Simulation summary

CuInSeS in Pmm2, 1 + 1 superlattice; PBEsol+D3(BJ); modulus of rigidity (Hill average) 23.27 GPa; Young's modulus E in the Hill approximation 63.34 GPa; Γ-point frequency of the computational cell's topmost phonon branch 293.7 cm⁻¹; ν (Hill average) 0.361; polycrystalline longitudinal elastic wave velocity vl 4.398 km/s; polycrystalline transverse sound velocity 2.051 km/s
elemental silicon in P43212; DFT-LDA; strong-absorption onset (α = 10 μm⁻¹) 1.659 eV; optical reflectivity at a wavelength of 589 nm 62.52 %; refractive index at a wavelength of 589 nm 7.064; Im(ñ) at 589 nm 3.220; refractive index at a wavelength of 193 nm 0.679; Im(ñ) at 193 nm 2.802; vs experimental value: Si (amorphous): refractive index = 3.6 (at 1060 nm, 298 K)
silver tetrafluoroaurate in Pmmm, 1 + 1 superlattice; rev-vdW-DF2; E_form -0.98 eV per atom
A15 Cr3Pt in Pm-3n; PBEsol+DMFT; highest long-lived on-site d-electron moment in the paramagnetic (PM) phase 0.569 μ_B; instantaneous d-shell moment (maximum over sites) 2.119 μ_B; mass enhancement factor 1.584
BaSrFeRuO6 in F-43m, 1 + 1 superlattice; r2SCAN meta-GGA (remark: not the ground state; doubtful: two programs disagree under PBEsol); total magnetic moment per atom 0.80 μ_B/atom
uranium oxide telluride in P4/nmm; DFT (PBEsol); V/N 19.1 A^3/atom; vs experimental value: volume = 20.12 Å³/atom (diffraction)
MoRh2Al3 in P4/mmm; MGGAC; total magnetic moment per atom 0.11 μ_B/atom
Th2CuAgP2O2 in P-4m2; DFT (PBEsol); optical reflectivity at a wavelength of 589 nm 45.52 %; refractive index at a wavelength of 589 nm 4.516; Im(ñ) at 589 nm 1.653; refractive index at a wavelength of 193 nm 2.215; Im(ñ) at 193 nm 1.947
zirconium(IV) sulfide in Fm-3m; r2SCAN meta-GGA; median energy of optical transitions 3.545 eV
Cs2MoI3Br3 in P-3m1, 2 + 2 superlattice; r2SCAN meta-GGA; mass per unit volume 4.599 g/cm^3; average nearest-neighbour interatomic distance 2.936 angstrom; unit-cell edge length a 7.913 angstrom; c-axis length 13.08 angstrom; mean nearest-neighbour distance of Br 2.568 angstrom; mean nearest-neighbour distance of I 2.768 angstrom
ordered Ta0.5Nb0.5Pd in Pmma, 1 + 1 superlattice; r2SCAN meta-GGA; mass per unit volume 12.27 g/cm^3; average nearest-neighbour interatomic distance 2.696 angstrom; unit-cell edge length a 4.668 angstrom; lattice constant b 4.665 angstrom; c-axis length 6.052 angstrom; average distance between Ta and its 14 nearest neighbours 2.981 angstrom
MoWRhCo in Pmmm, 2 + 2 superlattice; r2SCAN meta-GGA; E_form 0.01 eV per atom
NbS2H, isolated sheet, two layers, turned 180°, S over Nb; HSE03; calculated bandgap 2.54 eV
LaPtCuZn2 in P4/nmm; DFT (PBEsol); electronic density of states near the Fermi level (within about 0.4 eV) 0.561 states/eV per atom
WPtRhCo in Ama2, 1 + 1 superlattice; r²SCAN+rVV10; total magnetic moment per atom 0.36 μ_B/atom
In2NbVO8 in C2/m, 2 + 2 superlattice; PET-OMAD-S (machine-learned potential); modulus of rigidity (Hill average) 37.14 GPa; Young's modulus E in the Hill approximation 95.28 GPa; ν (Hill average) 0.282; polycrystalline longitudinal elastic wave velocity vl 5.001 km/s; polycrystalline transverse sound velocity 2.753 km/s; θD^el 377.6 K
ZrO2 in P42/nmc; DFT (PBEsol) (remark: doubtful); harmonic average of the effective mass of holes over crystal directions 1.543 m0
Mn4BC in Pbcm, 2 + 2 superlattice; DFT (PBEsol); average distance between C and its 10 nearest neighbours 2.082 angstrom
InCrFBrCl in Pmm2, 2 + 2 superlattice; r2SCAN meta-GGA; total magnetic moment per atom 0.80 μ_B/atom
ordered InBr0.5Cl0.5 in Pmmm, 3 + 3 superlattice; r2SCAN meta-GGA (remark: doubtful); harmonic average of the effective mass of holes over crystal directions 0.260 m0
ordered YSn0.5Ge0.5 in C2/m, 4 + 4 superlattice; r2SCAN meta-GGA; E_form -0.92 eV per atom
VIr2 in C2/m; vdW-DF3-opt1; electronic density of states near the Fermi level (within about 0.4 eV) 0.935 states/eV per atom
LaPdGaN in P4/nmm; PET-OMat-S (machine-learned potential); E_form -0.98 eV per atom
LaIrPdSb2 in P4/nmm; LAK (remark: doubtful: it includes the strain energy of another functional's geometry); E_form -0.87 eV per atom